Computed values

monoclinic K2AgAsSeS3 (No. 8) by MACE-MPA-0 (machine-learned potential) → volume 29.0 Å³ per atom
KCoF3 (P4/mmm) by GGA-PBEsol → volume 13.0 Å³ per atom; vs experimental value: KCoF3 (Pm-3m): volume = 13.49 Å³/atom (diffraction)
rhombohedral ZnGeN2 (zinc germanium nitride) (No. 160) by GGA-PBEsol → volume 11.6 Å³ per atom; vs experimental value: ZnGeN2 (Pna21): volume = 11.40 Å³/atom (diffraction)
Al2Ga3N3As2 (C2), +3% biaxial strain in the (001) plane by r²SCAN (remark: doubtful) → hole mass (harmonic mean over directions) 0.322 m_e
orthorhombic Sr2Ga2Bi (No. 65), +2% biaxial strain parallel to (001) by HSEsol+SOC → volume 29.3 Å³ per atom
monoclinic TaAsP (No. 13), uniaxially strained by +0.8% along [010] by HSE → computed band gap 0.00 eV
O (Cmcm), started as Cmcm by optB88-vdW → shear modulus (Hill average) 7.73 GPa, Young's modulus (Hill average) 20.57 GPa, Poisson's ratio (Hill average) 0.331
hexagonal NiCo6Ge (No. 187) by DFT-LDA (remark: without LO-TO splitting) → highest zone-center phonon 305 cm⁻¹
tetragonal MgMn2B2 (No. 139) by r²SCAN (remark: doubtful: it relaxed to a cell whose proportions differ from the given one's by over 8%) → formation energy -0.08 eV per atom
Co2Pt5Ni3Si5 (R3m) by r²SCAN+rVV10 (remark: doubtful: it includes the strain energy of another functional's geometry) → formation energy -0.15 eV per atom
trigonal Li2PbF6 (lithium hexafluoroplumbate) (No. 162) by SevenNet-0 (machine-learned potential) (remark: without LO-TO splitting) → highest zone-center phonon 446 cm⁻¹
Mn2Li5Ga (Pbam), on the lattice of Mn2Ag5Ga by r²SCAN → magnetic moment 0.00 μB per atom